DFT results

| Formula | Symmetry | Case | Functional | Remark | Result | experiment |
|---|---|---|---|---|---|---|
| trigonal Mg2NbN3 | P-3m1 | - | r²SCAN | - | bulk modulus 140 GPa | - |
| trigonal AgSbTeSe | P3m1 | - | AFQMC on cohesion (with the RPA's size correction) | - | cohesive energy from auxiliary-field quantum Monte Carlo 2.80 eV/atom; relative correlation contribution to the cohesive energy 75 % | - |
| CuZn2AlTe4 | I-42m | - | r2SCAN+rVV10 | - | cell volume per atom 27.6 A^3/atom | - |
| Sc2WN4 | Cm | - | r²SCAN | - | heat of formation -1.30 eV/atom | - |
| tetragonal LiCuP2N4 | I-4 | (102) surface | r²SCAN | may be polar | surface energy per unit area 2.13 J/m2 | - |
| hexagonal WO2 | P63/mmc | - | rev-vdW-DF2 | - | cell volume per atom 11.6 A^3/atom | WO2 (P21/c): volume = 11.09 Å³/atom (diffraction) |
| cubic NiZn3 | Pm-3m | compare: mixture | PBEsol against the same mixture relaxed again | - | formation energy with respect to competing phases (PBEsol) 39 meV/atom | - |
| ZnInGeN3 | P21 | - | r²SCAN | - | cell volume per atom 12.7 A^3/atom | - |